DFT results

Compound  Symmetry  Case  Method  Volume [Å³ per atom]  experiment
cubic TiSrO3  -  starting from the Pm-3m structure  rigid-ion Morse (force field)  12  volume = 11.91 Å³/atom (diffraction)
As  Pm-3m  -  r²SCAN+D3(BJ)  19  As (R-3m): volume = 21.30 Å³/atom (4 K, diffraction)
FeCoPtNi  Pmmm  -2% biaxial strain in the (001) plane  PET-OMat-S (machine-learned potential)  12  -
rhombohedral AlLuLa2O6  R-3  -1.5% (0001) biaxial strain  DFT (PBE)  13  -